DFT results

ScTi2O4 (scandium titanium oxide) [I4/mmm] by DFT-r2SCAN -> magnetic moment 0.00 μB/atom
RaPdH2 (radium palladium hydride) [P4/mbm] by DFT-r2SCAN -> frequency of the highest optical mode at q = 0 neglecting LO–TO splitting 1581 cm-1
Sr3P4 [Fdd2] by r2SCAN+rVV10 -> enthalpy of formation -1.16 eV per atom
intermetallic ScMgIn [P-62m] by DFT-r2SCAN -> volume 22.8 Å3/atom
cupric selenide [P4/nmm] by DFT-r2SCAN -> volume 19.6 Å3/atom; vs experiment: CuSe (P63/mmc): volume = 19.31 Å³/atom (diffraction)
TiTc5 [P-62m] by DFT-r2SCAN -> enthalpy of formation 0.01 eV per atom
intermetallic Li2In [Cmcm] by DFT-r2SCAN -> volume 18.6 Å3/atom
K3HfTe3I [P63/mmc] by a learned potential, on a structure that the potential relaxed and DFT didn't -> mean atomic volume of the structure optimised with a machine-learned potential and not with DFT 36.21 Å3/atom, MLFF formation energy E_form of the MLFF-optimised structure without DFT re-optimisation -1.248 eV per atom, MLIP energy above competing phases (MLIP-relaxed structure, no DFT relaxation) 46 meV/atom
beta-NaFeO2-type magnesium silicon nitride by DFT-r2SCAN -> K0 186 GPa; vs experiment: bulk modulus = 184 GPa (powder)
intermetallic LiRhPdSn [F-43m] by DFT-r2SCAN -> volume 15.0 Å3/atom
Y3SnN [Pm-3m] by DFT-r2SCAN -> enthalpy of formation -1.20 eV per atom
hexalithium disilicate [P-421m] by DFT-r2SCAN -> static relative permittivity 7.6
CsCd4As3 [P4/mmm] by DFT-r2SCAN -> enthalpy of formation -0.36 eV per atom
intermetallic CaPdIn [Pnma] by r2SCAN, from the Fermi surface -> ⟨ħω_p⟩ 4.31 eV
intermetallic CaSn2Bi [P4/mmm] by DFT-PBE -> ρ_calc 7.01 g cm⁻³, formation energy with respect to competing phases 25 meV/atom, cohesive energy (E_coh) 3.07 eV per atom, DOS(EF) 0.65 per eV per atom
intermetallic SrBi3 [I4/mmm], wavelength: 555, thickness: 10 by r2SCAN, from the optical spectrum -> intraband plasma energy ħω_p 5.60 eV
intermetallic TaVAl6 [P4/mmm] by DFT-r2SCAN -> ρ_calc 5.43 g cm⁻³, formation energy with respect to competing phases 5 meV/atom, cohesive energy (E_coh) 4.62 eV per atom, DOS(EF) 0.15 per eV per atom
Rb2ZnSnS4 [I-4] by DFT-r2SCAN -> magnetic moment 0.00 μB/atom
KIn5S8 [C2/m] by DFT-r2SCAN -> magnetic moment 0.00 μB/atom
Cs3P11 (cesium phosphide) [R32] by r2SCAN with independent particles and HSE06's gap, at 589 nm -> birefringence at 589 nm (if below the direct band gap) 0.204, sub-direct-gap refractive index n(589 nm) 2.46
chalcopyrite lithium gallium ditelluride by DD-r2SCANH with spin-orbit coupling -> calculated band gap 2.56 eV; vs experiment: band gap = 2.41 eV
NaNO3 [Cc] by DFT-HSE06 -> calculated smallest direct gap 5.52 eV
MgBe4S5 (magnesium beryllium sulfide) [Cmc21] by DFT-r2SCAN -> static relative permittivity 7.3
Li2CaNiH4 (lithium calcium nickel hydride) [I-42m] by DFT-r2SCAN -> magnetic moment 0.00 μB/atom
Li5Pt3Sb3 [I-4m2] by DFT-PBEsol -> enthalpy of formation -0.66 eV per atom
Bi2CdS4 (bismuth cadmium sulfide) [Fd-3m] by DFT-PBE -> ρ_calc 5.67 g cm⁻³, formation energy with respect to competing phases 18 meV/atom, cohesive energy (E_coh) 3.00 eV per atom
LiCu5P2 (lithium copper phosphide) [Immm] by DFT-r2SCAN -> magnetic moment 0.00 μB/atom
CsNaO (cesium sodium oxide) [Pnma] by r2SCAN+rVV10 -> enthalpy of formation -1.22 eV per atom
intermetallic Rb3AuGa8 [I-4m2] by DFT-r2SCAN -> magnetic moment 0.00 μB/atom
intermetallic Au2GaAl3 [Pn-3m] by DFT-PBEsol -> magnetic moment 0.00 μB/atom
Na24BeTe7F12 [Amm2] by r2SCAN, at 300 K with vibrations -> r2SCAN volume at 300 K including vibrational effects 19.37 Å3/atom
intermetallic ReTc3 [P63/mmc] by anisotropic Eliashberg theory in PBEsol -> critical temperature within the anisotropic Migdal–Eliashberg formalism 9.0 K